With PET-OMat-S (machine-learned potential), we obtain for Ni2GeSi (Pmn21) a volume per atom of 12.9 Å3/atom.
Calculations on a (11-20) slab of W2CO (#156) (5.9 Å slab) with DFT (PBE) yield a calculated bandgap energy of 0.00 eV.
With DFT (PBE), we obtain for a (0 0 1) slab of α-cristobalite silicon dioxide (#92) (5.3 Å slab) a calculated smallest direct gap of 3.315 eV. When bulk SiO2 (P42/mnm) is measured, the optical gap is 8.75 eV (single crystal, 290 K, optical absorption threshold).
With PET-MAD-S 1.6 (machine-learned potential), we obtain for a neutral Hg vacancy defect in BaHg (#221) (Hg-rich environment, 32 atoms per supercell) a ΔE_f of 1.18 eV.
Calculations on Cr-site Co in spinel cadmium chromium sulfide (#227) (12.5% Co substitution) with PBE+U yield a calculated gap between the highest occupied and lowest unoccupied levels of 0.000 eV.
With mBJ, we obtain for a neutral Si vacancy defect in Mg2SnSiN4 (#82) (supercell of 32 atoms) a net spin magnetic moment per cell of 4 μ_B and a maximum local spin moment of 0.596 μ_B.
With PET-OMAD-S+D3(BJ) (machine-learned potential), we obtain for In4Al2Ga2S3Se5 (#6) an incompressibility of 36 GPa.
Calculations on a (0 1 0) slab of HfZrWN3 (#44) (4.5 Å slab) with DFT (LDA) (remark: doubtful: it includes the strain energy of another functional's geometry) yield a surface energy of 1.77 J/m².
With DFT (r2SCAN), we obtain for a (1 1 0) slab of B2 ruthenium monosilicide (8.2 Å slab) a WF of 4.92 eV.
Calculations on a (1 0 0) slab of ZrNiGe2 (#31) (5.9 Å slab) with DFT (PBEsol) yield a calculated bandgap energy of 0.00 eV.
With DFT (r2SCAN), we obtain for CaTe2 (Pa-3) a calculated largest gap near E_F of 2.049 eV and a calculated gap between the highest occupied and lowest unoccupied levels of 2.049 eV.
With DFT (r2SCAN), we obtain for a (1 0 0) slab of MnP-type PdSn (12.3 Å slab) a calculated bandgap energy of 0.00 eV. As measured, bulk PdSn (B31, Pnma) has a band gap of 0 eV (a metal, no gap).
Calculations on Nb substituting for Mo (site 1 of 3) in Mo2S3Se (P-6m2) (1 in 12) with PBE+D3(BJ) (remark: doubtful) yield a net spin magnetic moment per cell of 0.188 μ_B and a maximum local spin moment of 0.040 μ_B.
Calculations on PbSnSeTe (R3m) with PET-OMAD-S (machine-learned potential) yield a formation energy of -0.40 eV atom⁻¹.
Calculations on an atomically thin sheet of ordered In0.5Ga0.5Se (#8) (1-layer slab) with PBE+D3(BJ) yield an average nearest-neighbor distance of 2.535 Å, a thickness between the outermost atoms of 5.332 Å, a unit-cell parameter a of 3.895 Å and a unit-cell edge length b of 6.775 Å.
Calculations on a (111) surface slab of elemental silver (thickness ≈ 10 Å) with DFT (PBE) yield a unit-cell parameter a of 2.934 Å, an average nearest-neighbor distance of 2.916 Å and a thickness between the outermost atoms of 7.137 Å.
With PET-OMat-S (machine-learned potential), we obtain for a neutral Sb vacancy defect (site 4 of 4) in ordered Ga0.75Al0.25Sb (#160) (relative to the pure elements, supercell of 32 atoms) a ΔE_f of 2.75 eV.
Calculations on In4Ga4SSe7 (#6) with DFT (LDA) (remark: doubtful: it includes the strain energy of another functional's geometry) yield a formation energy of -0.53 eV atom⁻¹.
With MACE-MPA-0 (machine-learned potential), we obtain for In2GaAlSb4 (#160) an elastic stiffness coefficient c44 of 17.44 GPa, a ν_H of 0.299, a theoretical Vickers hardness (H_v, empirical model) of 3.087 GPa, a longitudinal wave velocity of the polycrystalline aggregate of 3.728 km/s, a speed of sound (shear waves, polycrystal) of 1.996 km/s and a θ_D^el of 207.1 K.
Calculations on a neutral Ge vacancy (site 1 of 2) in CdZnGe2O6 (R3) (40-atom cell) with DFT (LDA) yield a calculated largest gap near E_F of 1.302 eV and a calculated gap between the highest occupied and lowest unoccupied levels of 0.000 eV.
With DFT (r2SCAN), we obtain for the (100) surface of IrPtSi2 (Pmn21) (3.5 Å film) an average nearest-neighbor distance of 2.368 Å, an extent of the slab's atomic coordinates along the surface normal of 2.417 Å and a min. internuclear distance of 2.368 Å.
With DFT (PBEsol), we obtain for C-site P (site 3 of 4) in Sn2Si3C4Ge (#8) (1 out of 12) an electronic DOS in a window of about ±0.4 eV centered on the Fermi energy of 0.156 states/eV per atom.
With PBE+D3(BJ), we obtain for Cl-site Se (site 1 of 2) in ordered NaCl0.75Br0.25 (#71) (16.7% Se doping, -0.75% biaxial strain in the (100) plane) a net spin magnetic moment per cell of 1 μ_B and a maximum local spin moment of 0.479 μ_B.
Calculations on neutral interstitial F in galena (lead sulphide) (#225) (supercell of 32 atoms) with DFT (PBEsol) yield a maximum atomic displacement in the host lattice of 0.273 Å.